Computed values

At the r²SCAN level, FeCo2B3 (No. 62) shows a mean atomic volume of 8 A^3/atom. At the r²SCAN level, KCuH2 (I-42d) shows a mean atomic volume of 13 A^3/atom. At the r2SCAN+D4 level, AuTaBr8 (No. 2) shows a mean atomic volume of 32 A^3/atom. According to GGA-PBE, NaB2F7 (No. 15) has a mean atomic volume of 16 A^3/atom. At the GGA-PBE level, UWC2 (No. 62) shows a mean atomic volume of 13 A^3/atom. At the r2SCAN+U level, MnSc2CrO7 (No. 12) shows a mean atomic volume of 10 A^3/atom. In the lab, B2O3 (P3121) shows a volume of 9.05 Å³/atom (diffraction). According to HSE, B2O3 (No. 155) has a mean atomic volume of 15 A^3/atom. At the r²SCAN level, NaPrTc2O6 (No. 155) shows a mean atomic volume of 12 A^3/atom. At the r2SCAN+U level, NiFe4O8 (No. 12) shows a mean atomic volume of 11 A^3/atom. At the HSE level, AgBeAlTe3 (No. 9) shows a mean atomic volume of 28 A^3/atom. At the r²SCAN level, SrFe2N3 (No. 14) shows a mean atomic volume of 15 A^3/atom. According to r²SCAN, Co8H (No. 166) has a mean atomic volume of 10 A^3/atom. At the r²SCAN level, FeNiPt2 (P4/mmm) shows a mean atomic volume of 14 A^3/atom. At the r2SCAN+U level, Rb2NaNiF6 (No. 139) shows a mean atomic volume of 14 A^3/atom. At the r2SCAN+rVV10 level, Li3Cr2MoO6 (No. 12) shows a mean atomic volume of 9 A^3/atom. At the r²SCAN level, Sr2NiIr3 (No. 194) shows a mean atomic volume of 19 A^3/atom. At the r²SCAN level, Na2LiDyCl6 (No. 146) shows a mean atomic volume of 24 A^3/atom. At the r²SCAN level, Ca3Ni2Be2P4 (P-3m1) shows a mean atomic volume of 17 A^3/atom. According to r2SCAN+rVV10, CsRbBr (No. 156) has a mean atomic volume of 62 A^3/atom. In experiments on KLuS2 (R-3m), the volume is 24.61 Å³/atom (301 K, diffraction). At the HSE level, KLuS2 (R-3m) shows a mean atomic volume of 25 A^3/atom. At the r²SCAN level, YIrGa (No. 189) shows a mean atomic volume of 19 A^3/atom. At the GGA-PBE level, HfCo2Si2 (No. 139) shows a mean atomic volume of 13 A^3/atom. At the r²SCAN level, Mn2NiGe2 (No. 62) shows a mean atomic volume of 14 A^3/atom. At the r²SCAN level, LaYIr4 (No. 216) shows a mean atomic volume of 18 A^3/atom. At the r2SCAN+rVV10 level, Ta3BN (No. 62) shows a mean atomic volume of 12 A^3/atom. According to r²SCAN, Si5O7(BO3)2 (No. 174) has a mean atomic volume of 19 A^3/atom. According to r2SCAN+U+rVV10, MnPO4 (No. 15) has a mean atomic volume of 11 A^3/atom. According to r²SCAN, LaIr2Be2 (No. 139) has a mean atomic volume of 16 A^3/atom. At the r²SCAN level, SrSiB2N4 (No. 159) shows a mean atomic volume of 10 A^3/atom. In the lab, K2S2O7 (C2/c) shows a volume of 14.95 Å³/atom (diffraction). At the HSE level, K2S2O7 (No. 44) shows a mean atomic volume of 18 A^3/atom. According to r2SCAN+rVV10, Co2SiSe4 (No. 50) has a mean atomic volume of 24 A^3/atom. At the r²SCAN level, AgInTe (P4/nmm) shows a mean atomic volume of 29 A^3/atom.